{"formula": "marcasite CrSb2", "xc": "PBE", "remark": "not the ground state", "cell volume per atom [Å^3/atom]": 23.7, "experimental value": "volume = 22.59 Å³/atom (diffraction)"}
{"formula": "AsGaSe2Te", "sg": "Cm", "xc": "PET-OMat-S+D3(BJ) (machine-learned potential)", "cell volume per atom [Å^3/atom]": 23.5}
{"formula": "NbO2", "sg": "Fddd", "xc": "revPBE", "cell volume per atom [Å^3/atom]": 12.2, "experimental value": "NbO2 (I41/a): volume = 11.69 Å³/atom (diffraction)"}
{"formula": "hexagonal close-packed Ti", "xc": "PET-OMat-S (machine-learned potential)", "cell volume per atom [Å^3/atom]": 17.3, "experimental value": "volume = 17.64 Å³/atom (diffraction)"}
{"formula": "InTe", "sg": "P-6m2", "xc": "PBE+D3(BJ)", "cell volume per atom [Å^3/atom]": 35.0, "experimental value": "InTe (Fm-3m): volume = 29.22 Å³/atom (diffraction)"}
{"formula": "PdP2", "sg": "C2/c", "xc": "PET-OMAD-S+D3(BJ) (machine-learned potential)", "cell volume per atom [Å^3/atom]": 15.8}
{"formula": "NiCo2Si6", "sg": "P-3m1", "xc": "PET-OMat-S (machine-learned potential)", "cell volume per atom [Å^3/atom]": 12.9}
{"formula": "TaNbAsP", "sg": "Imm2", "xc": "PBEsol", "cell volume per atom [Å^3/atom]": 16.3}